First-principles data

hybrid DFT (HSE06) run on Ni3Sn4 in C2/m (remark: doubtful: the average over energy may be far from the value at the Fermi level itself, and can even change the other way) finished: density of states within about 0.2 eV of the Fermi level = 0.309 states/eV per atom
r2SCAN+rVV10 run on Rh6Pt in C2/m finished: density of states within about 0.2 eV of the Fermi level = 1.320 states/eV per atom
hybrid DFT (HSE06) run on N1 Y5 in R3̄m, #166, uniaxial strain ∥ [11̄00]: -1.5% finished: density of states within about 0.2 eV of the Fermi level = 0.822 states/eV per atom, energy relative to the unstrained cell = 1.802 meV/atom, uniaxial stress, positive in tension = -1.435 GPa
DFT-PBEsol run on Al4 Fe1 Mn3 in P4/mmm, #123, uniaxial strain ∥ [001]: -1.5% finished: density of states within about 0.2 eV of the Fermi level = 0.768 states/eV per atom, spin polarisation near the Fermi level = -64.22 %, largest spin moment on one atom = 2.010 μB, magnetocrystalline anisotropy (positive for an easy axis) = 0.105 meV/atom, magnetocrystalline anisotropy per volume (positive for an easy axis) = 1.385 MJ/m³, orbital moment of the most magnetic element = 0.046 μB
optB88-vdW run on Ta5Nb4 in Fmmm, -1.5% uniaxial strain along [010] finished: density of states within about 0.2 eV of the Fermi level = 1.427 states/eV per atom
r2SCAN+rVV10 run on Re1 Te2 in P3̄m1, #164 finished: density of states within about 0.2 eV of the Fermi level = 0.588 states/eV per atom, mean Fermi velocity = 4.723 10⁵ m/s, spin polarisation near the Fermi level = 13.13 %, largest spin moment on one atom = 1.577 μB, energy relative to the trigonal prismatic (2H) structure = 74.11 meV/atom
hybrid DFT (HSE06) run on Hf1 Se2 Te2 Ti1 in C2/m, #12 (remark: doubtful: the average over energy may be far from the value at the Fermi level itself, and can even change the other way) finished: density of states within about 0.2 eV of the Fermi level = 0.123 states/eV per atom
DFT (r2SCAN) run on Ir1 Ta2 in I4/mmm, #139, uniaxial strain ∥ [001]: +1% finished: density of states within about 0.2 eV of the Fermi level = 0.914 states/eV per atom, mean Fermi velocity = 3.889 10⁵ m/s, energy relative to the unstrained cell = 1.052 meV/atom, uniaxial stress, positive in tension = 2.342 GPa
DFT-PBEsol run on TiCu5 in F-43m, +1% uniaxial strain along [110] finished: density of states within about 0.2 eV of the Fermi level = 0.704 states/eV per atom, energy relative to the unstrained cell = 0.728 meV/atom, uniaxial stress, positive in tension = 1.867 GPa
SCAN run on C1 Mn2 Ru1 Zn1 in P4/mmm, #123, at the lattice parameters of Mn₂CoZnC finished: density of states within about 0.2 eV of the Fermi level = 0.405 states/eV per atom, spin polarisation near the Fermi level = -49.21 %, largest spin moment on one atom = 3.260 μB
hybrid DFT (HSE06) run on Ir3 Pt2 Rh1 in P3m1, #156 finished: density of states within about 0.2 eV of the Fermi level = 1.259 states/eV per atom
DFT-PBEsol run on Ge2 La1 Ni1 Ru1 in P4/nmm, #129, at the lattice parameters of LaNiRuSn₂ finished: density of states within about 0.2 eV of the Fermi level = 0.586 states/eV per atom
DFT-PBEsol run on C40 TaSi2 in P6422, +1% uniaxial strain along [11-20] finished: density of states within about 0.2 eV of the Fermi level = 0.364 states/eV per atom, energy relative to the unstrained cell = 1.537 meV/atom, uniaxial stress, positive in tension = 3.509 GPa
hybrid DFT (HSE06) run on ScFeC2 in Amm2, +1.6% biaxial strain in the (001) plane finished: density of states within about 0.2 eV of the Fermi level = 0.263 states/eV per atom, spin polarisation near the Fermi level = -44.31 %, largest spin moment on one atom = 2.135 μB
DFT (LDA) run on Fe₂AlB₂ MAB phase finished: density of states within about 0.2 eV of the Fermi level = 0.644 states/eV per atom, spin polarisation near the Fermi level = -8.43 %, largest spin moment on one atom = 1.043 μB [lab value: ordered moment = 1.22 μB (for Fe, 5 K, SQUID saturation magnetization per Fe atom)]
DFT (LDA) run on Mo1 Pt8 Ta1 in Cmmm, #65 (remark: doubtful: the average over energy may be far from the value at the Fermi level itself, and can even change the other way) finished: density of states within about 0.2 eV of the Fermi level = 1.081 states/eV per atom